Within r2SCAN, B2 CoFe [Pm-3m] is found to have a volume of 11 Å³ per atom. When it is measured, the volume is 11.66 Å³/atom (diffraction).
KCsSeF<sub>6</sub> [P312] was studied in r2SCAN, where its volume equals 23 Å³ per atom.
ordered CsPbICl<sub>1.5</sub>Br<sub>0.5</sub> [Amm2] was studied in CAM-B3LYP, where its volume equals 42 Å³ per atom.
MgCN2 [P63/mmc] was studied in r2SCAN, where its volume equals 11 Å³ per atom.
Within PBEsol, Au<sub>2</sub>MgCaSi [I-4m2] is found to have a volume of 20 Å³ per atom.
Within HSE06, ZnNi<sub>2</sub>CaSr [Imm2] is found to have a volume of 21 Å³ per atom.
Within optB88-vdW, AgPtW [P4/nmm] (+2.4% biaxial strain in the (001) plane) is found to have a volume of 17 Å³ per atom.
Within PET-OMat-S (machine-learned potential), Sn<sub>3</sub>As<sub>2</sub>Se<sub>6</sub> [P-3] is found to have a volume of 29 Å³ per atom.
Within PBEsol, AlTa<sub>2</sub>B [P6<sub>3</sub>/mmc] is found to have a volume of 15 Å³ per atom.
Within PET-OMat-S (machine-learned potential), Ge5Si3 [P-4m2] is found to have a volume of 22 Å³ per atom.
Within TM, AlIn<sub>2</sub>P<sub>2</sub>As [P3m1] is found to have a volume of 24 Å³ per atom.
Cr<sub>2</sub>NbC<sub>2</sub> [R-3m] was studied in MACE-MPA-0 (machine-learned potential), where its volume equals 10 Å³ per atom.
Within HSE06, HgPb<sub>2</sub>S<sub>2</sub>Se [P1] is found to have a volume of 28 Å³ per atom.
chalcopyrite lithium thioindate was studied in TM, where its volume equals 22 Å³ per atom. In experiments on LiInS2 (Pna21), the volume is 22.43 Å³/atom (diffraction).
Within r2SCAN, Cu<sub>2</sub>ZnBaP<sub>2</sub> [P-3m1] is found to have a volume of 18 Å³ per atom.
Within PBEsol, ordered CdS<sub>0.5</sub>Se<sub>0.5</sub> [Pmm2] is found to have a volume of 26 Å³ per atom.
ZnAt<sub>2</sub> [C2/c] was studied in rVV10 (remark: doubtful: it relaxed to a cell whose proportions differ from the given one's by over 8%), where its volume equals 40 Å³ per atom.
Rb2Li2PbO4 [C2/m] was studied in optB88-vdW, where its volume equals 15 Å³ per atom.
Within PET-OMAD-S (machine-learned potential), ScZn2 [P-3m1] is found to have a volume of 16 Å³ per atom.
Within r2SCAN, Cu<sub>2</sub>TlCsBr<sub>3</sub>Cl [P1] is found to have a volume of 34 Å³ per atom.
Within Stillinger-Weber (force field), ordered CdS<sub>0.25</sub>Se<sub>0.75</sub> [Pm] (+0.8% biaxial strain in the (001) plane) is found to have a volume of 27 Å³ per atom.
ordered Sn<sub>0.75</sub>Ge<sub>0.25</sub>S<sub>0.5</sub>Se<sub>1.5</sub> [Pm] was studied in rev-vdW-DF2, where its volume equals 25 Å³ per atom.
Sn2PtS3Se3 [P3m1] (-2.4% uniaxial strain along [0001]) was studied in HSE06+D3(BJ), where its volume equals 21 Å³ per atom.
Within PET-MAD-S 1.6 (machine-learned potential), Cd6S5Se [C2/m] is found to have a volume of 21 Å³ per atom.
Within HSE06+D3(BJ), ordered AsSbS<sub>1.5</sub>Te<sub>1.5</sub> [R-3m] is found to have a volume of 24 Å³ per atom.
BaHfP2O8 [C2/m] (+0.75% uniaxial strain along [001]) was studied in PBEsol, where its volume equals 15 Å³ per atom.
Within PET-OMat-S (machine-learned potential), ordered In<sub>0.5</sub>Ga<sub>0.5</sub>S [Pmn2<sub>1</sub>] (remark: doubtful: it relaxed to a cell whose proportions differ from the given one's by over 8%) is found to have a volume of 25 Å³ per atom.
Within PBEsol, Fe<sub>5</sub>Ni [P2/m] (remark: doubtful) is found to have a volume of 10 Å³ per atom.
Within r²SCAN+D3(BJ), ordered W<sub>0.5</sub>Mo<sub>0.5</sub>S<sub>2</sub> [P-6m2] (+3% biaxial strain in the (0001) plane) is found to have a volume of 19 Å³ per atom.
Within r²SCAN+rVV10, CuSi [Immm] is found to have a volume of 14 Å³ per atom.
Within PBEsol, V<sub>2</sub>NbSiC<sub>4</sub> [P3m1] is found to have a volume of 12 Å³ per atom.
Within OFR2, Cu3AsSe4 [I-42m] (+1.6% uniaxial strain along [001]) is found to have a volume of 21 Å³ per atom.